* A15 V3Sn [Pm-3n]: PBEsol+DMFT largest lasting moment of a d shell in the paramagnet 0.425 μB, largest instantaneous moment of a d shell 1.963 μB
* Au3Ag3Al2 [P-62m]: r²SCAN+D4 density of states within about 0.4 eV of the Fermi level 0.204 states/eV per atom
* Ta$_{11}$Nb(010) [Cmmm, orthorhombic], slab thickness = 13.9 Å: optPBE-vdW density of states within about 0.2 eV of the Fermi level 1.345 states/eV per atom
* Cr$_2$Al(10$\bar{1}$0) [P$\bar{3}$m1, trigonal], slab thickness = 10.5 Å: DFT-PBEsol work function 3.97 eV
* CdSiP$_2$ chalcopyrite, Pt$_{\mathrm{Cd}}$, on 1 of 10 sublattice sites: hybrid DFT (HSE06) substitution energy 0.28 eV
* Fe$_5$CoPt$_4$(110) [Pmmm, orthorhombic], slab thickness = 4.3 Å: PET-OMat-S (machine-learned potential) surface energy 1.71 J/m²
* PtNi$_2$Cu$_3$ [P3m1, trigonal]: PBEsol+DMFT largest lasting moment of a d shell in the paramagnet 0.394 μB, largest instantaneous moment of a d shell 1.034 μB, mass enhancement of the quasiparticles 2.138
* NiV2Se4 [C2/m]: DFT (r2SCAN) lattice constant a 12.92 Å, lattice constant b 3.393 Å, lattice constant c 6.171 Å, density 6.575 g/cm³, mean distance to the nearest neighbour 2.441 Å, β of the conventional cell 117.2 °; vs experiment: a = 12.939, b = 3.437, c = 6.142 Å (diffraction, on the paper's own axes)
* β-GaSe, Fe$_{\mathrm{Se}}$, on 1 of 16 sublattice sites: optPBE-vdW (remark: doubtful: it includes the strain energy of another functional's geometry) substitution energy 3.94 eV
* CoCrAs$_2$(100) [Pmn2$_1$, orthorhombic], slab thickness = 6.9 Å: DFT (r2SCAN) mean distance to the nearest neighbour 2.341 Å, distance between the film's outermost nuclei 5.516 Å, shortest distance between two atoms 2.253 Å
* WIr(110) [P4/mmm, tetragonal], slab thickness = 7.8 Å: DFT (LDA) density of states within about 0.2 eV of the Fermi level 0.991 states/eV per atom
* NbMo [P4/nmm]: r²SCAN+SOC volume 16.7 Å³ per atom
* Ag$_3$Al [C2/c, monoclinic], Au$_{\mathrm{Ag}}$ (next to 8 Ag and 4 Al), on 1 of 24 sublattice sites: MACE-MPA-0 (machine-learned potential) substitution energy -0.40 eV
* Ni$_8$Sb(001) [I4/mmm, tetragonal], slab thickness = 5.4 Å: hybrid DFT (HSE06) (remark: doubtful: it includes the strain energy of another functional's geometry) surface energy 1.27 J/m²
* C15 Laves phase BaPt$_2$, Pd$_{\mathrm{Pt}}$, on 1 of 16 sublattice sites: DFT-PBEsol density of states within about 0.4 eV of the Fermi level 0.472 states/eV per atom
* Zr$_4$AlAs [P4/mcc, tetragonal], neutral N$_{\mathrm{i}}$, supercell size: 24 atoms: hybrid DFT (HSE06) density of states within about 0.4 eV of the Fermi level 0.489 states/eV per atom
* Sc$_3$TiN$_4$ [Cmmm, orthorhombic], neutral V$_{\mathrm{N}}$ (next to 4 Sc and 2 Ti), supercell size: 32 atoms: HISS density of states within about 0.4 eV of the Fermi level 0.184 states/eV per atom
* BaVS3 [Cmc21], (110) surface, 11.5 Å film: PBEsol+DMFT largest lasting moment of a d shell in the paramagnet 0.952 μB, largest instantaneous moment of a d shell 1.899 μB, mass enhancement of the quasiparticles 1.802
* HgAlSCl [P3m1], (11-20) surface, 9.1 Å film: hybrid DFT (HSE06) theoretical smallest direct gap 2.502 eV
* Mg$_3$Y$_3$PtCuAl [P3, trigonal], neutral Al$_{\mathrm{Mg}}$, 27-site supercell, all Δμ = 0 relative to the elemental phases: DFT (r2SCAN) formation energy -0.69 eV
* α-La$_2$W$_2$O$_9$, Ge$_{\mathrm{W}}$ (5-fold site), on 1 of 4 sublattice sites: hybrid DFT (HSE06) lattice constant a 7.081 Å, lattice constant b 7.226 Å, lattice constant c 7.240 Å, mean distance from the doped site to its 5 nearest neighbours 1.815 Å, change in volume per atom -1.288 %
* ordered AlP$_{0.8}$Sb$_{0.2}$ [I$\bar{4}$, tetragonal], neutral V$_{\mathrm{Sb}}$, supercell size: 40 atoms: hybrid DFT (HSE06) mean outward shift of the defect site's first shell of neighbours -0.304 Å, largest shift of a host atom 0.359 Å
* YCr$_6$Ge$_6$(10$\bar{1}$1) [P6/mmm, hexagonal], slab thickness = 11.6 Å: hybrid DFT (HSE06) density of states within about 0.2 eV of the Fermi level 0.413 states/eV per atom
* CoPtSe4, neutral Se-on-Co antisite in a sheet, 36-atom cell: r²SCAN+rVV10 density of states within about 0.4 eV of the Fermi level 0.556 states/eV per atom